DFT results

Formula  Space group  Case  Functional  Remark  Result  measured
Zn2SiO4  Cmc21  -  OFR2  -  volume 9.0 Å³ per atom  Zn2SiO4 (R-3): volume = 12.42 Å³/atom (diffraction)
Cu2CaGeTe4  I-42m  -  HSE06 hybrid DFT  without LO-TO splitting  highest zone-center phonon 236 cm⁻¹  -
InAl₂N₃  #156  -1.5% [0001] uniaxial strain  DFT (PBEsol)  -  volume 11.9 Å³ per atom  -
InP (indium phosphide)  #136  -  r²SCAN+D3(BJ)-ATM  doubtful  static dielectric constant 11.5  InP (F-43m): static permittivity = 12.4 (300 K)
marcasite FeTe2  Pnnm  at 1.5 GPa  r2SCAN meta-GGA  -  elastic Debye temperature 378.7 K  -
SbB₄P₃As₂  #160  6 GPa  DFT-LDA  -  volume 13.9 Å³ per atom  -
zinc-blende CdS  F-43m  -  HSE06 hybrid DFT  -  calculated band gap 2.06 eV  band gap = 2.4 eV (sphalerite)
MoMn2Pt  P4/mmm  on the lattice of CrMn2Pt  DFT (PBEsol)  -  lowest optical phonon at the zone centre (negative if imaginary) 128.4 cm⁻¹  -
Ta₂NbRu  #123  -2.25% biaxial strain parallel to (100)  PET-OMAD-S (machine-learned potential)  -  lowest optical phonon at the zone centre (negative if imaginary) 117.7 cm⁻¹  -
Al₂BiSbTe₄  #10  3 GPa  TM  -  calculated band gap 0.00 eV  -
MgCdZn₂O₄  #65  applied [010]–[001] shear of +2.25%  DFT (PBEsol)  -  energy relative to the unstrained cell 0.428 meV/atom; shear stress 0.693 GPa  -
Na₇BiO₆  #146  -  DFT (PBEsol)  -  elastic constant C33 80.41 GPa; elastic constant C44 34.85 GPa; Poisson's ratio (Hill average) 0.355; longitudinal speed of sound in a polycrystal 4.598 km/s; transverse speed of sound in a polycrystal 2.181 km/s; elastic Debye temperature 304.8 K  -
thortveitite (Sc2Si2O7)  C2/m  -  PET-MAD-S 1.6 (machine-learned potential)  -  volume 11.5 Å³ per atom  volume = 11.47 Å³/atom (diffraction)
Cs₃RbTe₂  #115  +0.75% biaxial strain parallel to (001)  PET-OMat-S (machine-learned potential)  -  lowest optical phonon at the zone centre (negative if imaginary) 33.05 cm⁻¹  -
MgGa₂As₂O₇  #155  -  DFT (PBEsol)  -  formation energy -1.70 eV per atom  -
SiS (silicon monosulfide)  #36  +1% biaxial strain parallel to (010)  rVV10  -  longest distance from S to its first shell of neighbours 2.187 Å; strain normal to the (010) plane -0.992 %  -